Measurements on HfTe5 (Cmcm) find a thermal conductivity of 0.41 W/(m K) (single crystal, along b, 295 K, time-domain thermoreflectance). Calculations on orthorhombic HfTe<sub>5</sub> (No. 63) (temperature: 300) with r²SCAN+rVV10 (remark: without scattering by electrons) yield a maximum over directions of the lattice thermal conductivity (LTC) at 300 K using r²SCAN with a dispersion correction of 4.1 W/(m K), a r2SCAN-BTE orientationally averaged lattice thermal conductivity at 300 K in the isotopically pure limit of 2.27 W/(m K), a κ<sub>lat</sub> along the a axis at 300 K from the phonon Boltzmann equation in r2SCAN of 4.09 W/(m K), a lattice thermal cond. κ<sub>latt</sub> ∥ b (T = 300 K, r2SCAN, Boltzmann eq.) of 0.71 W/(m K) and a r2SCAN BTE lattice thermal conductivity along c at 300 K of 1.92 W/(m K). With r²SCAN, we obtain for ZnRh2O4 (Fd-3m) (temperature: 300) a r2SCAN BTE lattice thermal conductivity along c at 300 K of 52.62 W/(m K). Calculations on rhombohedral IrLa<sub>6</sub>O<sub>12</sub> (No. 148) with r²SCAN, Reuss's bound at 300 K yield a r2SCAN Reuss-averaged bulk modulus at 300 K of 124.9 GPa. When MgSe (F-43m) is measured, the band gap is 4.05 eV (zinc blende, 300 K). When MgSe (cubic) is measured, the density is 4.2 g/cm³. With HSE, we obtain for B3 MgSe a calculated minimum direct band gap of 3.60 eV, a density ρ of 3.24 g/cc and an energy above the convex hull of competing phases of 6 meV/atom. With phonons at Γ and the response to a field (r²SCAN), we obtain for orthorhombic In<sub>3</sub>S<sub>3</sub>Tl (No. 58) (temperature: 600, bands: hse06, carriers: electrons, doping: 19) a zero-frequency dielectric constant ε(0) given to AMSET of 19.1 and an effective polar optical phonon energy of 22 meV. With r²SCAN+rVV10, we obtain for tetragonal Bi<sub>3</sub>TeY<sub>2</sub> (No. 129) a net spin moment of 0.00 Bohr magnetons per atom. Calculations on rhombohedral Ag<sub>2</sub>O<sub>3</sub>Pd (No. 161) with r²SCAN yield a ΔE<sub>f</sub> of -0.32 eV per atom. Calculations on rhombohedral MgN<sub>2</sub>Zr (No. 166) with HSE yield a calculated bandgap energy of 2.04 eV.